Formula	Symmetry	Case	Functional	Calculated Eg [eV]	experimental value
Ge4Si	C2/m	+0.8% biaxial strain in the (100) plane	HSE06@PBE	0.60	unstrained Ge0.8Si0.2 (diamond, random alloy, Fd-3m): band gap = 0.85 eV (300 K)